Simulation summary

bixbyite indium oxide (space group Ia-3), neutral oxygen self-interstitial, 40-atom cell
functional: HSE06@PBE
computed widest DOS gap near the Fermi level E_F: 2.120 eV
computed energy separation between the highest filled and lowest empty states: 2.120 eV
experiment: undoped In2O3 (Ia-3): optical gap 3.7 eV (roughly, the onset of strong absorption, above a weak onset, at an unstated temperature)

MgZn2O3 (space group P3m1)
functional: revPBE
computed widest DOS gap near the Fermi level E_F: 1.559 eV
computed energy separation between the highest filled and lowest empty states: 1.559 eV
experiment: MgZn2O3 (alloy, P63mc): band gap 3.99 eV (film, optical transmission)

orthorhombic tridymite (silica) (space group C2221), neutral vacant silicon site, 36-atom cell
functional: DFT (r2SCAN)
computed widest DOS gap near the Fermi level E_F: 2.570 eV
computed energy separation between the highest filled and lowest empty states: 1.217 eV
experiment: undoped SiO2 (hexagonal, P3121): band gap 8.9 eV (direct)

Hf2ZrTiO8 (space group Cmmm)
functional: B3LYP
computed widest DOS gap near the Fermi level E_F: 4.530 eV
computed energy separation between the highest filled and lowest empty states: 4.530 eV

GeAsSe, neutral As-on-Ge antisite (site 1 of 2) in a sheet, 24-atom cell
functional: DFT (PBEsol)
remark: doubtful: the moment doesn't fit the electron count, so bands are partly filled on this k-mesh
computed widest DOS gap near the Fermi level E_F: 1.201 eV
computed energy separation between the highest filled and lowest empty states: 0.000 eV

niobium pentoxide (Nb2O5) (space group Pmmn)
functional: DFT (PBE)
computed widest DOS gap near the Fermi level E_F: 2.216 eV
computed energy separation between the highest filled and lowest empty states: 2.216 eV
experiment: Nb2O5 (U3O8 type): band gap 3.3 eV

InFe3O6 (space group R3), mercury at the indium position, 1 in 4
functional: HSEsol
computed widest DOS gap near the Fermi level E_F: 2.280 eV
computed energy separation between the highest filled and lowest empty states: 0.384 eV
M_tot per cell: 19 μ_B
maximum spin magnetic moment on a single atom: 4.167 μ_B

Mo4Se7S, neutral vacant selenium site (site 1 of 3) in a sheet, 36-atom cell
functional: hybrid DFT (HSE06)
computed widest DOS gap near the Fermi level E_F: 1.706 eV
computed energy separation between the highest filled and lowest empty states: 1.706 eV

h-scandium nitride
functional: r2SCANh
computed widest DOS gap near the Fermi level E_F: 1.465 eV
computed energy separation between the highest filled and lowest empty states: 1.465 eV
experiment: ScN (Fm-3m): band gap 0.9 eV

NaH2As3O9 (space group P-1), neutral vacant arsenic site (site 1 of 3), 30-atom cell
functional: HSE06@PBE
computed widest DOS gap near the Fermi level E_F: 3.010 eV
computed energy separation between the highest filled and lowest empty states: 3.010 eV
M_tot per cell: 3 μ_B
maximum spin magnetic moment on a single atom: 0.613 μ_B

2H-WS2 (space group P63/mmc), neutral S vacancy, 24-atom cell
functional: GFN1-xTB (tight binding)
remark: doubtful: it relaxed to a cell whose proportions differ from the given one's by over 8%
computed widest DOS gap near the Fermi level E_F: 0.269 eV
computed energy separation between the highest filled and lowest empty states: 0.269 eV
experiment: undoped WS2 (P63/mmc): band gap 1.4 eV (indirect, bulk)

SnSi4C5 (space group R3m), neutral interstitial copper, 30-atom cell
functional: DFT (LDA)
computed widest DOS gap near the Fermi level E_F: 0.489 eV
computed energy separation between the highest filled and lowest empty states: 0.000 eV